First-principles data

Q: What does DFT (PBEsol) give for NaRhS2 in No. 164 (remark: doubtful)?
A: The relative permittivity εr (electronic contribution, averaged over directions) is 11.53 and the n∞ (orientational average) is 3.396.

Q: What does DFT (r2SCAN) give for In2Ga3AsBi4 in R3m (on the lattice of In2Al3AsBi4)?
A: The density of electronic states g(E) within roughly 0.2 eV on either side of the Fermi level is 0.132 states/eV per atom.

Q: What does rVV10 give for SiBr4 in No. 121?
A: The volume per atom is 32.6 Å³ per atom.
Measurements on SiBr4 (P21/c) find a volume of 33.91 Å³/atom (147 K, diffraction).

Q: What does DFT (r2SCAN) give for Ba3MoO6 in No. 148?
A: The volume per atom is 18.4 Å³ per atom.

Q: What does AK13 give for monoclinic Ga2S3 (at 8 GPa)?
A: The relative permittivity εr (electronic contribution, averaged over directions) is 5.323 and the n∞ (orientational average) is 2.307.
As measured, Ga2S3 (γ, F-43m) at ambient pressure has an electronic permittivity of 5.8 (298 K, infrared reflectivity).

Q: What does TM give for SrNbO3 in No. 74 (remark: doubtful: it includes the strain energy of another functional's geometry)?
A: The formation energy per atom is -2.96 eV atom⁻¹.

Task: estimate the r2SCAN0 result for Be2Hg2STe3 in No. 25.
Answer: calculated minimum direct band gap 1.903 eV

Q: What does HSE06+D3(BJ) give for Zr4Ta4Se3S in No. 107 (on the lattice of Ti4Ta4Se3S)?
A: The density of electronic states g(E) within roughly 0.4 eV on either side of the Fermi level is 0.356 states/eV per atom.

Q: What does rev-vdW-DF2 give for Ba2Sb in I4/mmm (remark: doubtful)?
A: The density of electronic states g(E) within roughly 0.4 eV on either side of the Fermi level is 0.519 states/eV per atom.

Q: What does DFT (r2SCAN) give for FrAgCu2Se2 in C2/m?
A: The εs is 6.5.

Q: What does AM05 give for CdAl2Te4 in I422 (remark: doubtful: it includes the strain energy of another functional's geometry)?
A: The formation energy per atom is -0.21 eV atom⁻¹.

Q: What does hybrid DFT (HSE06) give for Ge9C in No. 160?
A: The volume per atom is 20.8 Å³ per atom.